Calculated properties

AlGa2N3 (space group Cc), -0.5% uniaxial strain along [100] / GGA-PBEsol / length of lattice vector a 5.431 Å / b-axis lattice constant 9.469 Å / unit-cell parameter c 5.454 Å / mass per unit volume 5.228 g/cm³ / mean NN distance 1.907 Å / shortest Ga nearest-neighbour distance 1.942 Å
SnSSe (space group Cm), -1% strain applied along the [010] axis / PBE+D3(BJ) / directional harmonic mean hole mass ⟨1/m_h*⟩⁻¹ 0.535 m₀
VNiCu (space group Imm2), -3% uniaxial strain along [001] / vdW-DF-cx / mean carrier speed at the Fermi energy 3.767 10⁵ m/s
BaSnF6 (space group R-3) / GGA-PBEsol (remark: doubtful) / directional harmonic mean hole mass ⟨1/m_h*⟩⁻¹ 8.336 m₀
CuPt-type InGaP2, pressurized to 4.5 GPa / WC (remark: without LO-TO splitting) / ω_max(Γ) 380 cm^-1 [lab value: InGaP2 (alloy, F-43m) at ambient pressure: highest zone-centre phonon 372 cm⁻¹ (infrared transmission)]
CsAgO (space group I4/mmm), pressurized to 4 GPa / GGA-PBEsol / relative volume variation -12.25 %
LiCaP (space group P-62m) / PET-OMAD-S+D3(BJ) (machine-learned potential) / incompressibility 57 GPa
L12 AgPt3 / PET-OMAD-S (machine-learned potential) / mean atomic volume 15.3 Å^3/atom [lab value: volume 14.83 Å³/atom (diffraction)]
GaAlO3 (space group Pm-3m) / r²SCAN / average DOS within approximately ±0.2 eV of the Fermi level 0.352 states/eV per atom / polycrystalline shear modulus in the Voigt-Reuss-Hill approximation 74.90 GPa / aggregate Young's modulus Y (VRH) 199.1 GPa / C11 300.9 GPa / C12 140.2 GPa / C44 71.49 GPa
diantimony trisulfide, atomically thin sheet, uniaxially strained in-plane by +2%, normal to a shortest lattice vector, remaining dimensions unchanged / MACE-MPA-0 (machine-learned potential) / total energy per atom referenced to zero strain 0.659 meV per atom / uniaxial membrane stress (negative in compression) 0.244 N/m
In2GaAlS6 (space group P-6m2), pressurized to 2 GPa / GGA-PBEsol / mean atomic volume 20.2 Å^3/atom
TiSeTe, atomically thin sheet / GGA-PBE / average DOS within approximately ±0.2 eV of the Fermi level 0.442 states/eV per atom
Ga5Al3N3As5 (space group P3m1) / PET-OMAD-S (machine-learned potential) / polycrystalline shear modulus in the Voigt-Reuss-Hill approximation 36.63 GPa / aggregate Young's modulus Y (VRH) 96.31 GPa / C11 125.0 GPa / C12 66.02 GPa / C13 55.79 GPa / C33 179.7 GPa
TaNb2WCo8 (space group R3m), spin-paired calculation / GGA-PBE / length of lattice vector a 4.731 Å / unit-cell parameter c 23.20 Å / mass per unit volume 11.32 g/cm³ / mean NN distance 2.484 Å
Ca2TiSnO6 (space group P4mm) / GGA-PBEsol (remark: doubtful) / directional harmonic mean hole mass ⟨1/m_h*⟩⁻¹ 1.562 m₀
SrPbTi2O6 (space group Fm-3m) / GGA-PBEsol / ν_H 0.260 / longitudinal sound speed in the polycrystalline material 6.996 km s⁻¹ / polycrystalline shear wave velocity 3.983 km s⁻¹ / Debye temperature derived from elastic moduli 576.8 K
L10 PdHg / GGA-PBE / average DOS within approximately ±0.2 eV of the Fermi level 0.291 states/eV per atom / mean carrier speed at the Fermi energy 9.429 10⁵ m/s / polycrystalline shear modulus in the Voigt-Reuss-Hill approximation 30.05 GPa / aggregate Young's modulus Y (VRH) 82.94 GPa / C11 148.7 GPa / C12 88.16 GPa
BiRuFe2O6 (space group R3), +3% biaxial strain in the (0001) plane, other dimensions held / GGA-PBE / average DOS within approximately ±0.2 eV of the Fermi level 0.518 states/eV per atom / spin polarisation of the electronic states near the Fermi level -56.89 % / maximum spin magnetic moment on a single atom 3.650 μB
TaReS2Te2 (space group P-6m2) / rev-vdW-DF2 / average DOS within approximately ±0.2 eV of the Fermi level 0.595 states/eV per atom
Si2GeSn (space group P3m1), at 1 GPa / GGA-PBE (remark: without LO-TO splitting) / ω_max(Γ) 447 cm^-1
AgCuCl2 (space group P3m1) / r²SCAN / m_e* 0.27 m₀
Be2TaVB2 (space group P-6m2) / MACE-MPA-0 (machine-learned potential) / polycrystalline shear modulus in the Voigt-Reuss-Hill approximation 250.8 GPa / aggregate Young's modulus Y (VRH) 595.8 GPa / C11 683.2 GPa / C12 161.4 GPa / C13 178.8 GPa / C33 486.0 GPa
YInAlN3 (space group P2_1), [100]–[010] shear strain: +1.2% / MACE-MPA-0 (machine-learned potential) / total energy per atom referenced to zero strain 0.404 meV per atom / shear stress 0.742 GPa
In2Ga2Al3As7 (space group I-4m2) / PET-OMAD-S (machine-learned potential) / C44 40.63 GPa / ν_H 0.285 / H_V (empirical estimate) 4.711 GPa / longitudinal sound speed in the polycrystalline material 4.668 km s⁻¹ / polycrystalline shear wave velocity 2.560 km s⁻¹ / Debye temperature derived from elastic moduli 293.5 K
MnCo4Ni3 (space group P-4m2) / MEAM (force field) / lowest zone-center optical phonon frequency (negative if imaginary) 146.6 cm^-1
In6AsSb5 (space group P3m1) / DFT-LDA / mean atomic volume 32.6 Å^3/atom
AuAgZn2 (space group Fm-3m), (001) plane strained biaxially by +2.4%, remaining dimensions unchanged / SevenNet-l3i5 (machine-learned potential) / lowest zone-center optical phonon frequency (negative if imaginary) 66.89 cm^-1
D022 MoAl3, -0.8% strain applied along the [110] axis / SevenNet-l3i5 (machine-learned potential) / mean atomic volume 15.2 Å^3/atom [lab value: unstrained MoAl3 (Cm): volume 15.11 Å³/atom (diffraction)]
W2MoO9 (space group P-3m1) / PET-MAD-S 1.6 (machine-learned potential) / lowest zone-center optical phonon frequency (negative if imaginary) -285.6 cm^-1
HfSeS, atomically thin sheet / HSE06@PBE / electron affinity χ 4.59 eV
Zr2Ti2NbN5 (space group C2/m) / DFT-LDA / average DOS within approximately ±0.2 eV of the Fermi level 0.395 states/eV per atom
platinum / GGA-PBE / average DOS within approximately ±0.2 eV of the Fermi level 1.883 states/eV per atom / mean carrier speed at the Fermi energy 4.075 10⁵ m/s / polycrystalline shear modulus in the Voigt-Reuss-Hill approximation 56.32 GPa / aggregate Young's modulus Y (VRH) 157.3 GPa / C12 223.0 GPa / C44 65.50 GPa [lab value: shear modulus 62 GPa, Young's modulus 170 GPa (fcc), C12 251 GPa (cubic, single crystal, 298 K), C44 76.5 GPa (single crystal, 300 K)]